First-principles data

reaction BC* → B* + C* on Si-terminated tetragonal WSi2(112) by rev-vdW-DF2 (remark: not checked against measurements; an adsorbed atom has sunk below the surface; the surface itself rearranges) => reaction energy relative to isolated adsorbed species, without coadsorbate interactions 0.84 eV
C2H4 adsorbed at the Ni-terminated (100) face of δ-Ni2Si, with axes b < a < c by RPBE//rev-vdW-DF2 (remark: the same calculation in rev-vdW-DF2 missed its lab check on binding energies) => harmonic-oscillator adsorption free energy at 10 Pa, 200 °C 0.39 eV, harmonic-oscillator adsorption free energy at 10 Pa, 300 °C 0.62 eV, harmonic-oscillator adsorption free energy at 10 Pa, 400 °C 0.85 eV
amorphous oxide with a metal composition of In:Ga:Zn = 1:3:6, In atom (neighbours O at 2.09, 2.10, 2.11, 2.24, 2.30 and 2.31 Å; nearest metal Zn at 2.98 Å; 4.73 Å from the defect) at an O vacancy (charge +1; the missing O was bonded to 4 Zn; nearest metals Zn at 1.8 Å, Zn at 2.1 Å, Zn at 2.7 Å, Zn at 2.8 Å and Ga at 3.5 Å) by LAK on r2SCAN geometries (remark: a learned potential made the glass; this form is never the stable one in HSE06) => s-channel spin population in the atom's projector augmented-wave sphere 0.001 electrons, n_p↑ − n_p↓ within the atomic PAW sphere 0.000 electrons, d component of the site-projected spin magnetisation (PAW sphere) 0.000 electrons
adlayer of CoCp on Si-terminated CoSi2(111), surface cell area 1.12 nm² by r2SCAN+rVV10//rev-vdW-DF2 (remark: not checked against measurements) => average formation energy per adsorbate with respect to solid Co, CH4 gas and H2 gas, 0.9 adsorbates/nm² 4.70 eV, average formation energy per adsorbate with respect to solid Co, CH4 gas and H2 gas, 1.8 adsorbates/nm² 4.87 eV, average formation energy per adsorbate with respect to solid Co, CH4 gas and H2 gas, 2.7 adsorbates/nm² 5.01 eV, average formation energy per adsorbate with respect to solid Co, CH4 gas and H2 gas, 3.6 adsorbates/nm² 5.80 eV
amorphous In-Zn oxide (In:Zn = 1:1), In atom (bonded to 5 O; 2.86 Å from the defect) at interstitial H (charge +1; as a hydroxyl; nearest metals Zn at 2.4 Å, In at 2.5 Å, Zn at 2.6 Å, In at 2.6 Å and In at 2.7 Å) by LAK on r2SCAN geometries (remark: such values missed their lab check, which had only other elements; a learned potential made the glass) => ¹¹⁵In nuclear quadrupole coupling constant (C_Q) 101 MHz
the reaction SiCl3CH2CHCH2* → CH2CHCH2* + SiCl3* on Si-terminated PtSi(011) (axes b < a < c) by r2SCAN+rVV10//rev-vdW-DF2 (remark: the same calculation in rev-vdW-DF2 missed its lab check; a lower path, on which other bonds change too, may exist) => intrinsic activation energy of the surface step, from the adsorbed reactant 1.69 eV, transition-state energy referenced to the vapour-phase reactant -0.44 eV
amorphous Ga-Zn oxide (Ga:Zn = 2:1), O atom (neighbours Ga at 1.81 Å (which has 4 O), Ga at 1.84 Å (4 O), Ga at 1.90 Å (5 O)), defect-free, quenched sample 1 by LAK ΔSCF on r2SCAN geometries (remark: not checked against measurements; a learned potential made the glass) => O 1s BE shift vs. mean O BE of the defect-free film 0.33 eV
one Rh atom on free-standing pristine graphene sheet under 4% biaxial tension by rev-vdW-DF2 on r2SCAN+rVV10 geometries (remark: not checked against measurements) => cross-layer diffusion barrier starting at the landing site 6.64 eV
polar Pca2₁ phase of ZrO2 with 6.25 cat.% Ni and compensating vacancies on 3.12% of O sites, unstressed, one Zr30Ni2O62 special quasi-random structure, single-domain, long axis labelled 1, positive 3 along the polarization relative to the fluorite parent phase by DFT-PBEsol (remark: not checked against measurements) => 33 component of the piezoelectric strain tensor d -1.4 pm/V, 31 component of the piezoelectric strain tensor d 0.1 pm/V, 32 component of the piezoelectric strain tensor d -3.2 pm/V, 15 component of the piezoelectric strain tensor d -0.4 pm/V, 24 component of the piezoelectric strain tensor d 12.5 pm/V, piezoelectric strain coefficient d33,f of a laterally clamped film, along c -2.49 pm/V
amorphous HfO2 with 6.7×10¹⁴ OH/cm², reaction O-H* + HfCp2Me2 → O-Hf(C5H5)Me2* + CpH (HfCp2Me2 = bis(cyclopentadienyl)dimethylhafnium) at a full inhibitor layer of acetic acid (bound by AcOH + OH* → C2H3O2* + H2O; 6.7 per nm²), less one molecule per cell,, cell footprint 1.19 nm², gas pressure set to 10 Pa by transition-state theory on HSE06-D3(BJ)//r2SCAN+rVV10 (remark: not checked against measurements; a surface atom is drawn up, over an unknown barrier; from a constrained structure, not a true saddle; one patch of a glass that a learned potential made; with estimated vibrations) => log10 of net reaction events per site per second at 150 °C, disregarding competing reactions -27.1, log10 of net reaction events per site per second at 250 °C, disregarding competing reactions -22.4, log10 of net reaction events per site per second at 350 °C, disregarding competing reactions -19.2
splitting of chemisorbed CH3CH2CHC into adsorbed CH3CHCHC and a hydrogen adatom on Si-terminated NbSi2(10-12) by r2SCAN+rVV10//rev-vdW-DF2 (remark: the same calculation in rev-vdW-DF2 missed its lab check) => intrinsic activation energy of the surface step, from the adsorbed reactant 1.05 eV
gas-phase dissociative ionization e⁻ + TeH(NMe2) → Te(NMe2)⁺ + H + 2 e⁻ by CCSD(T)//ωB97X-D3(BJ) (remark: not checked against measurements) => thermochemical threshold at 0 K 9.89 eV
Cu2Sb [P4/nmm], r2SCAN structure by LAK => ballistic conductance per unit area across the (001) plane 0.544 ×10¹⁵ S/m², ballistic conductance per unit area across the (100) plane 0.691 ×10¹⁵ S/m², ballistic conductance per unit area across the (110) plane 0.679 ×10¹⁵ S/m², ballistic conductance per unit area across the (101) plane 0.642 ×10¹⁵ S/m², ballistic conductance per unit area across the (111) plane 0.649 ×10¹⁵ S/m²
aqueous half-reaction [Cu(C2H2O2S)(H2O)3] + e⁻ ⇌ [Cu(C2H2O2S)(H2O)2]⁻ + H2O, ligand, in any protonation state: thioglycolate by r2SCAN-D4/SMD//B3LYP-D4 with no outer waters and a literature proton hydration energy (remark: the same calculation in ωB97M-V/SMD missed its lab check; the method's mean absolute error on like measurements is 0.26 V) => standard reduction potential E° versus the standard hydrogen electrode -0.33 V
pseudomorphic Co on Rh(100) by DFT-PBEsol (remark: the same calculation in r2SCAN+rVV10 missed its lab check on wetting) => incremental formation energy per atom of layer 1 vs. unstrained bulk metal (negative values indicate wetting) 0.21 eV, incremental formation energy per atom of layer 2 vs. unstrained bulk metal 0.04 eV, incremental formation energy per atom of layer 3 vs. unstrained bulk metal 0.10 eV, Δγ for the first monolayer, bulk-metal reference 0.47 J m⁻², adsorption energy per atom of the first monolayer, free-atom reference (positive = exothermic) 5.61 eV, energy per atom for the first ML to go subsurface, under the outermost substrate layer -0.07 eV
adsorbate-free Pt(111), one impact of a neutral 6.8 eV Xe atom, 30° off-normal incidence, aimed along a line 1.27 Å from one top-layer Pt atom and 1.59 Å from another, substrate temperature 0 K, depths relative to the highest substrate atom, negative above it by r2SCAN molecular dynamics (remark: one trajectory, not a mean) => depth z of the projectile 1.3 fs into the simulation -4.32 angstrom, depth z of the projectile 24 fs into the simulation -3.69 angstrom, depth z of the projectile 44.4 fs into the simulation -3.13 angstrom, depth z of the projectile 65 fs into the simulation -2.57 angstrom, depth z of the projectile 86.9 fs into the simulation -2.03 angstrom, depth z of the projectile 103.1 fs into the simulation -1.76 angstrom
tetragonal ZrO2, interstitial Co atom by DD-RSH-CAM (remark: a lower state may be missing; this method missed its lab check on levels) => ZPL of the conduction-band-to-defect transition (initial charge state +3) 4.40 eV, structural relaxation energy after a defect of charge +3 captures an electron 1.42 eV, mean phonon energy ħω for electron capture at q = +3 67 meV, classical electron capture barrier ΔE_b (initial charge +3) 1.57 eV, luminescence band maximum for radiative capture of an electron by the defect with charge +3 2.98 eV, free-to-bound emission linewidth at room temperature (electron capture in charge state +3) 0.78 eV
*Mo(OH)Cl2 → *MoCl2 + *OH on β-Mo2N(001) (Mo/N-terminated) by harmonic transition-state theory on r2SCAN+rVV10//rev-vdW-DF2 (remark: the same calculation in rev-vdW-DF2 missed its lab check on barriers) => lg(k_fwd/s⁻¹) at 200 °C 6.4, lg(k_fwd/s⁻¹) at 300 °C 7.6, lg(k_fwd/s⁻¹) at 400 °C 8.4, log10 of the reverse rate constant in s⁻¹ at 300 °C, per site at unit coverages 10.0
Th3P4-type La3Se4 by DFT (r2SCAN) (remark: without dispersion, so weakly bound layers or chains may lie too far apart) => a-axis lattice constant 9.107 angstrom [measured: a = 9.06 Å (diffraction)]
InGaZnO4 in the amorphous phase, Zn atom (bonded to 4 O at 1.86 to 2.08 Å), undefected host, quenched structure no. 4 by HSE06 on r2SCAN geometries (remark: such values missed their lab check; a learned potential made the glass) => nuclear quadrupole coupling constant C_Q of ⁶⁷Zn -22.5 MHz
TiSi2 [Fddd], (111) surface, outer planes as cut: Ti/Si/Si/Si at depths of 0.0/0.3/1.3/1.5 Å, axes: 4.8 × 8.3 × 8.5 Å by rev-vdW-DF2 (remark: not checked against measurements) => E_vac − E_F 3.6 eV [measured: TiSi2 (Fddd): work function = 4 eV (approximate mid-value of reported values)]
otherwise H-covered Si(001)-2×1, reaction SnH3* + H* → SnH2* + H2(g) (elimination from an adsorbed fragment; the group's H leaves with the other site's H) at neighbouring atoms of two dimers in one row (Ge-SnH3 and Ge-H), 2.36 nm² cell by r2SCAN+rVV10 (remark: not checked against measurements; the path's product lies well above the lowest) => reaction energy to the separated products 1.72 eV
wurtzite GaN [P6_3mc], vacant N site paired with a substitutional Fe impurity at the Ga site, charge +3, spin 5/2, about C3v symmetry, nucleus: Ga with 4 N at 1.93 to 2.08 Å, 4.41 Å from the atom with the most spin by PBEsol on HSE06 geometries (remark: the isotropic part lacks core polarization) => gallium-69 contact hyperfine constant 13.2 MHz, ⁶⁹Ga anisotropic hyperfine parameter b (A∥ = a + 2b) 2.52 MHz
Si-Ge bond breaking by HF2⁻(aq) in SiGe modeled as a SiH3-GeH3 cluster, associative pathway, 3 additional explicit waters, etchant concentration 1 mol/L by LC-ωPBE-D3(BJ)/SMD//B3LYP-D4 (remark: this method missed its lab check) => relative Gibbs energy of the pre-reactive complex (25 °C, separated reactants as zero) 29.6 kJ mol⁻¹, ΔG of TS1 for Si-F bond formation at 25 °C with respect to the separate reactants 66.9 kJ mol⁻¹, Gibbs free energy of the first intermediate (adduct) relative to the separated reactants at 25 °C 62.4 kJ mol⁻¹, G(INT2) − G(separated reactants) at 25 °C (bond broken, new group on the center) 90.1 kJ mol⁻¹, TS3 Gibbs energy vs. free reactants (2 H transfers, 25 °C) 93.9 kJ mol⁻¹, G_rel of the product complex (25 °C, reference: infinitely separated reactants) -50.6 kJ mol⁻¹
ZrPtGa [P-62c], r2SCAN structure by DFT-PBEsol => product of bulk resistivity and electron mean free path for current along a, with constant mean free path 86.0 ×10⁻¹⁶ Ω m², c-axis ρ₀λ figure of merit in the constant-mean-free-path approximation 16.9 ×10⁻¹⁶ Ω m², ρλ (constant λ, from direction-averaged σ) 36.5 ×10⁻¹⁶ Ω m²
gaseous InMe(NHtBu)⁻, anion of: (tert-butylamido)(methyl)indium by ωB97M-V//ωB97X-D3(BJ) => spin degeneracy of the electronic ground state 1
wz-GaN with a cation-site Sc concentration of 41.7%, Ga28Sc20N48 SQS (one configuration), (0001) film strained biaxially by +3%, homogeneous +P to -P or reverse switching through the layered hexagonal structure by r2SCAN+rVV10 => cell volume per cation at the saddle point 23.46 Å3, ratio of lattice constants c/a at the transition state 1.339, calculated band gap E_g (at the transition state) 2.1 eV
Pd2Al3 [P-3m1], Pd self-interstitial by DFT (r2SCAN) (remark: this method missed its lab check on diffusion in compounds) => E_m in the basal plane 2.20 eV, sum of defect formation energy and basal-plane migration barrier, stoichiometric crystal at 300 °C 2.79 eV
zincblende Ga0.75Sc0.25N with 2.08% Y cation substitution, fully relaxed, single Ga35Sc12YN48 SQS by HSE06 on r2SCAN+rVV10 geometries (remark: this method missed its lab check) => calculated band gap E_g (counting any defect levels) 3.5 eV
In2O3 in the amorphous phase, O atom (bonded to 3 In at 2.08 to 2.14 Å), undefected host, quenched structure no. 2 by LAK on r2SCAN geometries (remark: such values missed their lab check; a learned potential made the glass) => ¹⁷O quadrupole coupling C_Q (eQV_zz/h) 5.13 MHz
layered hexagonal (held flat) AlN with B on 16.7% of the cation sites, clamped to the wurtzite phase's (0001) plane at +3% biaxial strain, one quasi-random Al40B8N48 cell by r2SCAN+rVV10 => cell volume per cation 18.99 Å3, c/a ratio 1.460, mean biaxial stress (tension positive) -1.8 GPa
amorphous oxide with a metal composition of In:Ga:Zn = 2:1:1, Zn atom (bonded to 4 O; 3.52 Å from the defect) at an O vacancy (charge +2; the missing O was bonded to 2 In, 1 Ga and 1 Zn; nearest metals In at 2.1 Å, Zn at 2.4 Å, Ga at 2.4 Å, In at 2.7 Å and In at 3.5 Å) by DFT (r2SCAN) (remark: not checked against measurements; a learned potential made the glass; the structure isn't a minimum in HSE06; without the cell's charged background, about 0.2 eV higher per unit of positive charge; with the core hole its sign may differ) => Zn 1s binding energy shift without final-state effects, relative to the Zn average in the defect-free film 0.29 eV, initial-state Zn 1s core-level shift (CLS) from the same atom's binding energy in the pristine structure 0.06 eV